ordered TiTa₀.₅Nb₀.₅ (P2₁/m, #11) (2 + 2 superlattice) was studied in MACE-MPA-0 (machine-learned potential) (remark: doubtful: it relaxed to a cell whose proportions differ from the given one's by over 8%), where its average volume per atom equals 18 Å³/atom. Ni₂CoFeZr₂Hf₂ (Amm2, #38) (2 + 2 superlattice) was studied in GGA-PBEsol, where its average volume per atom equals 16 Å³/atom. InPtBaGe₂ (I4mm, #107) was studied in DFT-LDA, where its average volume per atom equals 22 Å³/atom. Within HSE, zinc-blende ZnS (F-43m) is found to have an average volume per atom of 20 Å³/atom. When it is measured, the volume is 19.84 Å³/atom (diffraction). scheelite-type BaWO4 (I41/a) was studied in r²SCAN, where its average volume per atom equals 17 Å³/atom. Within SevenNet-0 (machine-learned potential), GaTi₂O (P6₃/mmc, #194) is found to have an average volume per atom of 13 Å³/atom. Ti₃Te (Cmcm, #63) was studied in PET-OMAD-S (machine-learned potential), where its average volume per atom equals 18 Å³/atom. AgCuPd₄Fe₂ (P4/mmm, #123) (1 + 1 superlattice) was studied in MACE-MPA-0 (machine-learned potential), where its average volume per atom equals 15 Å³/atom. Within EAM (force field), Pd₅Fe (Cmmm, #65) is found to have an average volume per atom of 14 Å³/atom. TiO2 (I41/amd) was studied in HSE, where its average volume per atom equals 24 Å³/atom. In experiments on TiO2 (P42/mnm), the volume is 10.39 Å³/atom (300 K, diffraction). Ni₃Cu₃Ti₄ (Cmme, #67) (2 + 2 superlattice) was studied in GGA-PBEsol, where its average volume per atom equals 13 Å³/atom. Within GGA-PBEsol, Cu₃Co (I4/mmm, #139) is found to have an average volume per atom of 11 Å³/atom.